Calculated properties

When Fe2 O6 Ru1 Sc1 (R3) is calculated with DFT-PBE, the mean atomic volume is 10.8 Å³ per atom.
We ran DFT-PBE on ordered Sn0.5Ge0.25Si0.25 (Pmm2) (-2.25% [100] uniaxial strain, lateral dimensions fixed) and found that its E(ε) − E(0) is 4.684 meV atom⁻¹ and its tension-positive uniaxial stress is -2.190 GPa.
When Cu1 P1 S2 (Pnma) is calculated with r2SCAN+rVV10 (remark: doubtful: it includes the strain energy of another functional's geometry), the ΔHf is -0.22 eV atom⁻¹.
When F6 Rb2 Sn1 (Fm-3m) is calculated with PBEsol+D3, the ΔHf is -2.84 eV atom⁻¹.
We ran DFT-PBEsol on Ge2 Hf1 O6 Ti1 (Amm2) (remark: doubtful) and found that its electron effective mass is 0.59 mₑ.
When α′-Ag3In (Pm-3m) is calculated with WC (remark: doubtful: it includes the strain energy of another functional's geometry), the total energy with respect to the P-6m2 structure is -81.29 meV atom⁻¹.
We ran SCAN on Ba2 I1 Sb1 (P3m1) (at the lattice parameters of Pb2SbI) and found that its calculated minimum vertical band gap is 1.099 eV.
We ran DFT-PBE on Al1 As1 In2 Sb2 (P3m1) (under 6 GPa pressure) and found that its lowest optical phonon frequency at Γ (imaginary shown as negative) is 15.34 1/cm.
We ran PET-OMAD-S (machine-learned potential) on zinc-blende GaP (F-43m) (+1% biaxial strain in the (110) plane) and found that its E(ε) − E(0) is 2.092 meV atom⁻¹ and its avg. in-plane stress (+ = tension) is 1.635 GPa.
We ran DFT (LDA) on Ca1 Ga1 H1 Sn1 (P3m1) (remark: without LO-TO splitting) and found that its highest-frequency Γ mode without LO–TO splitting is 1299 1/cm.
We ran DFT-PBEsol on Ge1 Si3 Sn2 (Imm2) and found that its longest Si–X distance (X = first-shell neighbor) is 2.578 Å.
In experiments on Ti2N (P42/mnm), the formation enthalpy is -397.4 kJ/mol, or -1.373 eV/atom (handbook value quoted as experimental). We ran SCAN on ε-Ti2N (P42/mnm) and found that its ΔHf is -1.51 eV atom⁻¹.
When N2 O1 Sn1 Ti2 (I4mm) is calculated with MACE-MPA-0 (machine-learned potential), the lowest optical phonon frequency at Γ (imaginary shown as negative) is -40.23 1/cm.
We ran EAM (force field) on Al2 Cu1 (P-3m1) (uniaxially strained by +1% along [1-100]) (remark: doubtful: it relaxed to a cell whose proportions differ from the given one's by over 8%; without LO-TO splitting) and found that its highest-frequency Γ mode without LO–TO splitting is 327 1/cm.
We ran DFT (LDA) on ordered Si0.5Ge0.5 (P3m1) (+1.5% shear deformation between [1-100] and [0001]) (remark: doubtful: the gap is so narrow that the bands may be inverted) and found that its electron effective mass is 0.23 mₑ.
We ran PBE+U on V2Sb3O8 (C2/c) and found that its lattice constant a is 12.77 Å, its lattice constant b is 5.121 Å, its cell length c is 11.31 Å and its lattice angle β of the conventional cell is 98.00 °.
When a two-dimensional crystal of Se2 V1 is calculated with PW91, the workfunction is 4.94 eV.
We ran DFT (r2SCAN) on Pb2GaSbO6 (P4/mmm) and found that its ΔHf is -1.53 eV atom⁻¹.
We ran RPBE on Pd3 Si3 V1 Zr2 (Amm2) and found that its density of states N(E) averaged over approximately EF ± 0.2 eV is 0.472 states/eV per atom, its spin polarization near EF is 17.06 % and its largest local magnetic moment (spin contribution) is 0.943 Bohr magnetons.
When Au1 C2 N2 Na1 (R-3) ((0001)-plane biaxial strain: +1%) is calculated with WC, the calculated minimum vertical band gap is 1.513 eV.
When Cu2 O4 Sn1 (I-42m) is calculated with DFT (r2SCAN), the density ρ is 5.966 g/cc, the mean NN distance is 1.948 Å, the lattice constant a is 5.350 Å, the cell length c is 6.025 Å and the mean Sn-site bond distance (CN = 4) is 1.990 Å.
When Al5 Ni1 Ti2 (P2) is calculated with EAM (force field), the lowest optical phonon frequency at Γ (imaginary shown as negative) is 100.3 1/cm.
When Ga4 S1 Se2 Te1 (P3m1) is calculated with DFT (LDA), the calculated minimum vertical band gap is 0.312 eV.
We ran PW91 on a two-dimensional crystal of Pt1 S2 and found that its IP is 6.42 eV.
When NaAgBr2 (P4/mmm) is calculated with PET-MAD-S 1.6 (machine-learned potential) (remark: without LO-TO splitting), the highest-frequency Γ mode without LO–TO splitting is 176 1/cm.
When Cl3 I3 Na2 Pb2 (P-4m2) is calculated with PBE0@PBE, the calculated minimum vertical band gap is 3.628 eV.
In experiments on unstrained RuO2 (tetragonal, P42/mnm), a = 4.51, c = 3.11 Å and the density is 7.05 g/cm³ (298 K). We ran DFT-PBEsol on RuO2 (P42/mnm) (+1.2% biaxial strain in the (001) plane) and found that its lattice constant a is 4.522 Å, its cell length c is 3.065 Å, its density ρ is 7.052 g/cc, its mean NN distance is 1.949 Å, its smallest first-neighbour distance of ruthenium is 1.949 Å and its longest Ru–X distance (X = first-shell neighbor) is 1.976 Å.
When layered perovskite Sr2VO4 ((110)-plane biaxial strain: -1.5%) is calculated with optB86b-vdW, the density of states N(E) averaged over approximately EF ± 0.2 eV is 0.334 states/eV per atom, the spin polarization near EF is 82.53 % and the largest local magnetic moment (spin contribution) is 0.746 Bohr magnetons.
We ran DFT (r2SCAN) on As1 B4 N3 (Pmm2) (at the lattice parameters of B4N3P) and found that its density of states N(E) averaged over approximately EF ± 0.2 eV is 0.030 states/eV per atom.
When Ta2As3 (Pnma) is calculated with PET-OMAD-S (machine-learned potential), the mean atomic volume is 17.5 Å³ per atom.
When Cu1 O6 Pb2 Te1 (I4/m) ((001)-plane biaxial strain: +1%) is calculated with r2SCAN+rVV10, the electron effective mass is 1.24 mₑ.
We ran PET-OMat-S (machine-learned potential) on AlBN2 (R3m) (+2% biaxial strain in the (0001) plane, other dimensions held) and found that its E(ε) − E(0) is 11.39 meV atom⁻¹ and its avg. in-plane stress (+ = tension) is 10.47 GPa.